Calculated properties

trigonal silicon disulfide (P3₂21, trigonal) by DFT-LDA → computed smallest direct gap 2.276 eV
trigonal C2 Si1 Ti1 (P3m1, trigonal), under uniaxial strain of -2% in the [0001] direction by r2SCAN meta-GGA → computed smallest direct gap 1.246 eV
β-krypton difluoride, at a pressure of 1.5 GPa by HSE06 hybrid DFT → computed smallest direct gap 4.937 eV
orthorhombic bismuth niobate (Cmc2₁, orthorhombic), under uniaxial strain of +0.75% in the [010] direction by HSE06 hybrid DFT → computed smallest direct gap 3.982 eV [observed: BiNbO4 (P-1): optical gap 3.36 eV (at an unstated temperature, by diffuse reflectance, on a polycrystal)]
tetragonal As2 In4 P1 Sb1 (P-42m, tetragonal) by r²SCAN0 (remark: doubtful: the run may have ended in a false, metastable or unconverged electronic or spin state) → computed smallest direct gap 0.221 eV
Ba3ZnN2O (P4/mmm) by evGW0@r²SCAN → computed smallest direct gap 1.253 eV
rhombohedral P1 Rb1 Sn1 (R3m, rhombohedral), in the unit cell of KSnP by evGW0@PBEsol → computed smallest direct gap 1.288 eV
tetragonal Ge1 In2 Mg1 N4 (I-42m, tetragonal) by OFR2 → computed smallest direct gap 0.842 eV
Cs2SrCdCl6 (Fm-3m) by HSE06 hybrid DFT → computed smallest direct gap 5.627 eV
rhombohedral Ga1 Lu1 O3 (R-3c, rhombohedral) by DFT-LDA → computed smallest direct gap 3.817 eV
GaAl3AsSb3 (P3m1), +2.4% uniaxial strain along [0001], other dimensions held by HSE06 hybrid DFT → computed smallest direct gap 0.237 eV, energy relative to the unstrained cell 6.175 meV/atom, uniaxial stress, positive in tension 2.933 GPa
trigonal Cd1 S4 Se2 Zn5 (P3m1, trigonal), shear strain of +2.25% between the [0001] and [11-20] directions by HSE06 hybrid DFT → computed smallest direct gap 2.452 eV, energy relative to the unstrained cell 0.837 meV/atom, shear stress 0.544 GPa
monoclinic Ba2 Bi2 O2 S3 (C2/m, monoclinic), (100) biaxial strain, ε = -1.5% by HSE06 hybrid DFT → computed smallest direct gap 2.411 eV
tetragonal Ag1 I2 Tl1 (I4/mcm, tetragonal), at a pressure of 1 GPa by HSE06 hybrid DFT → computed smallest direct gap 2.078 eV
AgInTe2O8 (C2/m), +3% biaxial strain in the (001) plane, other dimensions held by r²SCANh → computed smallest direct gap 1.458 eV, energy relative to the unstrained cell 9.004 meV/atom, mean in-plane stress, positive in tension 3.241 GPa
tetragonal cadmium silicon phosphide (I-42d, tetragonal), (001) biaxial strain, ε = -1% by HSE06 hybrid DFT → computed smallest direct gap 2.136 eV [observed: unstrained CdSiP2 (I-42d): smallest direct gap 2.71 eV (300 K, reflectance spectra)]
GeSi2 (I41/amd), +2.4% biaxial strain in the (001) plane by r2SCAN meta-GGA → computed smallest direct gap 0.298 eV
tetragonal Br1 Lu3 O4 (P4/mmm, tetragonal) by r²SCAN+D3(BJ)-ATM → computed smallest direct gap 1.939 eV
rhombohedral Ba1 S2 Zn1 (R-3m, rhombohedral) by RS-DDH → computed smallest direct gap 5.091 eV
monoclinic gallium germanium telluride (C2/m, monoclinic), uniaxial [100] strain of +2.25%, laterally clamped by HSE06 hybrid DFT → computed smallest direct gap 0.627 eV
monoclinic calcium pyroantimonate (C2/m, monoclinic) by HSE06 hybrid DFT → computed smallest direct gap 4.531 eV
rhombohedral cesium lead bromide (R-3c, rhombohedral) by PBEsol+D3(BJ) → computed smallest direct gap 1.586 eV
LiLuC2O6 (R-3), +1.6% uniaxial strain along [0001] by CAM-B3LYP → computed smallest direct gap 10.49 eV
monoclinic F2 Nb1 O8 Ta1 Zr2 (P2, monoclinic), (001) biaxial strain, ε = +0.75% by DFT (PBEsol) → computed smallest direct gap 3.239 eV
trigonal C4 Hf2 Si1 Ti1 (P3m1, trigonal) by PBE0 → computed smallest direct gap 2.482 eV
tetragonal Cl5 Cs2 Ge1 I1 (I4mm, tetragonal) by optB88-vdW → computed smallest direct gap 1.066 eV
orthorhombic Ca3 Se1 Te2 (Immm, orthorhombic) by HSE06 hybrid DFT → computed smallest direct gap 2.977 eV, hole mass (harmonic mean over directions) 0.355 m_e, shear modulus (Hill average) 27.99 GPa, Young's modulus (Hill average) 68.82 GPa, Poisson's ratio (Hill average) 0.229, longitudinal speed of sound in a polycrystal 4.386 km/s
trigonal cadmium orthosilicate (P-3m1, trigonal) by DD-r²SCANH → computed smallest direct gap 4.355 eV
trigonal Al1 Ge1 O3 (P-31m, trigonal) by DD-PBE0+SOC → computed smallest direct gap 6.248 eV
monoclinic Ca2 Cs4 S1 Te3 (Cm, monoclinic), shear strain of +4.5% between the [001] and [010] directions by HSE06 hybrid DFT → computed smallest direct gap 3.246 eV
trigonal As1 B1 Ga3 N3 (P3m1, trigonal) by HSE06 hybrid DFT → computed smallest direct gap 0.342 eV, hole mass (harmonic mean over directions) 0.310 m_e, shear modulus (Hill average) 116.9 GPa, Young's modulus (Hill average) 287.0 GPa, elastic constant C11 353.4 GPa, elastic constant C12 100.1 GPa
orthorhombic ordered Mg₀.₅Zn₀.₅O (Pmmn, orthorhombic), (100) biaxial strain, ε = +1.5% by HSE06 hybrid DFT → computed smallest direct gap 4.500 eV [observed: Mg0.5Zn0.5O (alloy, P63mc): band gap 4.5 eV (film)]